Compound & Symmetry & Case & Theory & Remark & Result & measured \\
\hline
GaInP$_2$ & R3m & R3m order with 12% unlike pairs & PBEsol & - & average volume per atom 22.7 A^3/atom & - \\
GaPdRhNi & F-43m & - & PET-OMat-S (machine-learned potential) & - & formation energy from the elements -0.35 eV per atom & - \\
ZnPbOTe & P6$_3$mc & - & WC & doubtful: it includes the strain energy of another functional's geometry & formation energy from the elements -0.74 eV per atom & - \\
B$_5$PAs$_2$Sb$_2$ & I-4m2 & - & PBEsol & - & lowest zone-center optical phonon frequency (negative if imaginary) 97.42 cm^-1 & - \\
Ga$_5$Al$_3$Ca$_2$ & Amm2 & +2% biaxial strain in the (010) plane & optPBE-vdW & - & average volume per atom 21.7 A^3/atom & - \\
VTlAgF$_6$ & F-43m & - & PET-OMat-S (machine-learned potential) & - & G$_{VRH}$ 8.00 GPa; VRH Young's modulus 22.32 GPa; elastic stiffness constant C$_{11}$ 48.81 GPa; elastic stiffness constant C$_{12}$ 29.01 GPa; elastic stiffness constant C$_{44}$ 6.93 GPa; polycrystalline Poisson's ratio ν (Hill average) 0.396 & - \\
CaPd2SiP & I4mm & - & HSE03 & - & computed energy gap 0.00 eV & - \\
Co$_7$Mo$_3$W$_2$Nb & R3m & -3.6% biaxial strain in the (0001) plane & mBEEF & - & net spin moment 0.76 μB per atom & - \\
Co$_7$Cr & P4/mmm & - & r²SCAN & doubtful & average volume per atom 11.2 A^3/atom & - \\
Al$_4$In$_2$As$_5$P & P3m1 & - & SOGGA & - & hole effective mass m$_h$* harmonically averaged over directions 0.209 mₑ; G$_{VRH}$ 33.05 GPa; VRH Young's modulus 85.59 GPa; elastic stiffness constant C$_{11}$ 117.1 GPa; elastic stiffness constant C$_{12}$ 50.20 GPa & - \\
ReWMoNbSe$_8$ & Pmm2 & +1.5% biaxial strain in the (010) plane & r²SCAN & - & average DOS within approximately ±0.4 eV of the Fermi level 0.386 states/eV per atom & - \\
PtZr3S6Se2 & R-3m & -1.6% uniaxial strain along [0001] & GFN1-xTB (tight binding) & - & average volume per atom 22.5 A^3/atom & - \\
AlCoNbLi & F-43m & -2.4% uniaxial strain along [110] & HSE06 & - & computed energy gap 0.91 eV & - \\
SnFeLaN & P4/nmm & no spin & SOGGA11 & doubtful: it includes the strain energy of another functional's geometry & relative energy vs. the run started from ferromagnetic order 484.2 meV per Fe atom & - \\
cubic FeBaO$_3$ & Pm-3m & +2.4% uniaxial strain along [001] & TM & - & computed energy gap 0.00 eV & - \\
Ti3Co5Al2 & P4/mmm & - & WC & - & net spin moment 0.21 μB per atom & - \\
CoWTaTi & F-43m & - & PBEsol & - & elastic stiffness constant C$_{44}$ 88.16 GPa; polycrystalline Poisson's ratio ν (Hill average) 0.309; longitudinal wave velocity of the polycrystalline aggregate 5.158 km s⁻¹; polycrystalline shear wave velocity 2.713 km s⁻¹; Debye temperature (elastic) 368.9 K & - \\
cubic CaSiO3 perovskite & Pm-3m & -2.25% biaxial strain in the (001) plane & r²SCAN & - & average electron effective mass 0.40 mₑ & - \\
InTlCl$_6$ & C2 & -2.4% biaxial strain in the (001) plane & HSE06+D3 & - & average electron effective mass 0.85 mₑ & - \\
Mg$_5$PbS$_4$Se$_2$ & P3m1 & - & BEEF-vdW & doubtful & hole effective mass m$_h$* harmonically averaged over directions 0.750 mₑ & - \\
Mn3Fe3Pt2Ni2 & P4mm & at 3 GPa & GAM & - & net spin moment 2.15 μB per atom & - \\
Zr$_4$SiN$_5$ & R-3m & - & PET-OMat-S (machine-learned potential) & - & elastic stiffness constant C$_{44}$ 156.7 GPa; polycrystalline Poisson's ratio ν (Hill average) 0.268; longitudinal wave velocity of the polycrystalline aggregate 7.641 km s⁻¹; polycrystalline shear wave velocity 4.305 km s⁻¹; Debye temperature (elastic) 634.3 K & - \\
Al$_5$Ti$_4$Cu & P4/mmm & - & LDA & - & average DOS within approximately ±0.2 eV of the Fermi level 0.754 states/eV per atom & - \\
W2SSe2Te & P3m1 & - & HSEsol & - & computed direct band gap 1.294 eV & - \\
Al$_4$CoRu$_3$ & Cmmm & - & PET-OMat-S (machine-learned potential) & - & average volume per atom 13.1 A^3/atom & - \\
CrRbF$_3$ & C2/m & - & ωB97X & - & largest local magnetic moment (spin contribution) 3.684 Bohr magnetons & - \\
C$_2$H$_7$NS & Cc & - & r²SCAN+D3(BJ) & - & hole effective mass m$_h$* harmonically averaged over directions 1.325 mₑ & - \\
Sn$_2$NiLa & Cmcm & +1.6% biaxial strain in the (001) plane & optB88-vdW & - & average DOS within approximately ±0.2 eV of the Fermi level 0.496 states/eV per atom & - \\
Cd$_2$SeTe & P4/nmm & +3% uniaxial strain along [100] & PBEsol & - & average volume per atom 24.8 A^3/atom & - \\
NiGe$_2$ & C2/m & - & r²SCAN & - & minimum distance from Ni to its nearest neighbors 2.407 Å; longest Ni bond length in the first coordination shell 2.607 Å & - \\
HfO2 & Pbcn & +1.5% uniaxial strain along [001] & MS-PBEl & - & average volume per atom 12.3 A^3/atom & unstrained HfO2 (P21/c): volume 11.53 Å³/atom (diffraction) \\
AlSBr & P2$_1$/m & - & r²SCAN+D3(BJ) & - & mean distance between the Br site and its first-shell neighbors 2.235 Å & - \\